Computed values

HSE06 hybrid DFT run on CuAlCl4 in P-42c finished: calculated band gap E_g = 4.6 eV [experiment: optical gap 4.3 eV (powder, diffuse reflectance edge)]
r2SCAN+rVV10 run on HfSiS3 in P21/m finished: atomic volume = 21 A^3/atom
r2SCAN meta-GGA run on LiAlS₂ in I-42d, tetragonal finished: electronic dielectric permittivity ε_el (r2SCAN meta-GGA) = 4.00
HSE06 hybrid DFT run on BeTiN2 in P3m1 finished: calculated E_g^dir = 3.02 eV
HSE06 hybrid DFT run on Rb₂Ti₃Ru₃Te₆ in P-6, hexagonal finished: calculated E_g^dir = 0.64 eV
GGA-PBE run on SmPd₅Al in P4/mmm, tetragonal finished: formation energy per atom = -0.7 eV atom⁻¹
r2SCAN meta-GGA run on Cs₂NiF₆ in Fm-3m, cubic finished: calculated E_g^dir = 2.65 eV
GGA-PBE run on TeO3 in R-3c finished: formation energy per atom = -0.8 eV atom⁻¹ [experiment: formation enthalpy -348 kJ/mol (298 K)]